Calculated properties

According to GGA-PBEsol, Zr4NiP (space group P4/mcc) has a bulk modulus K of 137 GPa. According to HSE, β-magnesium molybdate (space group C2/m) has an ω of the strongest Raman line (ω > 50 cm⁻¹, HSE06) of 1004 cm-1, a HSE06-calculated scattering efficiency S of the strongest Raman band above 50 cm⁻¹ of 66.3 10⁻⁹ per cm and steradian, a HSE06-calculated total Raman efficiency S_tot for shifts above 50 cm⁻¹ without LO lines of 405.1 10⁻⁹ per cm and steradian, a HSE06 area fraction of the strongest peak in the Raman spectrum of 16 % and an ω_max(Γ) in HSE06 without LO-TO splitting of 1018 cm-1. At the DD-RSH-CAM with spin-orbit coupling level, Hg2GeSe4 (space group I-4) shows a calculated Eg of 1.31 eV. As measured, it has a band gap of 1.17 eV (powder, UV-vis diffuse reflectance). At the r²SCAN level, tetragonal NaAl12(211) surface (space group I4/mmm) shows a surface formation energy of 0.84 J/m^2.